Computed values

| Crystal | Symmetry | Case | Method | Remark | Result | expt. |
|---|---|---|---|---|---|---|
| Ga2CS | P3m1 | - | PET-MAD-S 1.6 (machine-learned potential) | - | elastic constant C44 36.86 GPa; isotropic Poisson ratio (VRH) 0.239; polycrystalline longitudinal sound velocity 5.996 km/s; transverse sound velocity vt of the polycrystalline aggregate 3.511 km/s; θD^el 459.8 K | - |
| tetragonal Zr4CP4 | I4/mmm | - | PET-OMAD-S (machine-learned potential) | doubtful: the cell is unstable against strain in DFT | elastic constant C44 3.69 GPa | - |
| Mo | Im-3m | - | PBE | - | elastic constant C44 98.75 GPa | C44 = 110 GPa (bcc) |
| rhombohedral SnLi2TeO6 | R3 | - | SevenNet-l3i5 (machine-learned potential) | - | elastic constant C44 87.62 GPa; isotropic Poisson ratio (VRH) 0.233; polycrystalline longitudinal sound velocity 6.432 km/s; transverse sound velocity vt of the polycrystalline aggregate 3.797 km/s; θD^el 567.1 K | - |
| wurtzite indium(III) antimonide | P63mc | - | LDA | doubtful | elastic constant C44 17.32 GPa; isotropic Poisson ratio (VRH) 0.311; empirically estimated Vickers hardness 3.084 GPa; polycrystalline longitudinal sound velocity 3.575 km/s; transverse sound velocity vt of the polycrystalline aggregate 1.874 km/s; θD^el 193.1 K | InSb (F-43m): Knoop hardness = 2.2 GPa, longitudinal speed of sound = 3.59 km/s (293 K), transverse speed of sound = 1.91 km/s (293 K), Debye temperature = 202 K; InSb (sphalerite, F-43m): Poisson's ratio = 0.27 |
| Al3Ga2P3As2 | R3m | - | PET-OMat-S (machine-learned potential) | - | elastic constant C44 38.97 GPa; isotropic Poisson ratio (VRH) 0.247; empirically estimated Vickers hardness 6.679 GPa; polycrystalline longitudinal sound velocity 6.124 km/s; transverse sound velocity vt of the polycrystalline aggregate 3.551 km/s; θD^el 419.2 K | - |
| Na2InAl | F-43m | on the lattice of Na2InGa | PBEsol | - | elastic constant C44 24.10 GPa; isotropic Poisson ratio (VRH) 0.258; polycrystalline longitudinal sound velocity 3.973 km/s; transverse sound velocity vt of the polycrystalline aggregate 2.269 km/s; θD^el 267.2 K | - |
| VN | Fm-3m | - | PBE | - | elastic constant C44 126.6 GPa; isotropic Poisson ratio (VRH) 0.284; polycrystalline longitudinal sound velocity 9.232 km/s; transverse sound velocity vt of the polycrystalline aggregate 5.072 km/s; θD^el 817.4 K | Debye temperature = 420 K (calorimetric); VN (Fm-3m): C44 = 133 GPa (film, line-focus acoustic microscopy), Poisson's ratio = 0.256 (film, VRH average of measured elastic constants) |
| rhombohedral GeZr3O8 | R-3m | - | SevenNet-0 (machine-learned potential) | - | elastic constant C44 143.4 GPa; isotropic Poisson ratio (VRH) 0.332; polycrystalline longitudinal sound velocity 7.263 km/s; transverse sound velocity vt of the polycrystalline aggregate 3.646 km/s; θD^el 548.5 K | - |
| trigonal Ga3InSe4 | P3m1 | - | PET-OMat-S+D3(BJ) (machine-learned potential) | - | elastic constant C44 9.65 GPa; isotropic Poisson ratio (VRH) 0.253 | - |
| trigonal ZnCd2MgO4 | P3m1 | - | PBEsol | - | elastic constant C44 19.01 GPa | - |
| tetragonal ZrHfPb2O6 | P4/mmm | - | MACE-MPA-0 (machine-learned potential) | - | elastic constant C44 65.86 GPa | - |
| hexagonal NbTaC2 | P-6 | - | PET-OMAD-S (machine-learned potential) | - | elastic constant C44 126.1 GPa | - |
| trigonal Sn3S2Se | P-3m1 | at the lattice parameters of Cd3S2Se | r2SCAN | - | elastic constant C44 86.08 GPa; isotropic Poisson ratio (VRH) 0.367; polycrystalline longitudinal sound velocity 4.865 km/s; transverse sound velocity vt of the polycrystalline aggregate 2.230 km/s; θD^el 270.5 K | - |
| rhombohedral Ni3IrSi4 | R3 | - | MACE-MPA-0 (machine-learned potential) | - | elastic constant C44 63.46 GPa; isotropic Poisson ratio (VRH) 0.357; polycrystalline longitudinal sound velocity 5.742 km/s; transverse sound velocity vt of the polycrystalline aggregate 2.710 km/s; θD^el 398.3 K | - |
| rhombohedral FeRuBi2O6 | R3 | - | SevenNet-l3i5 (machine-learned potential) | - | elastic constant C44 42.44 GPa | - |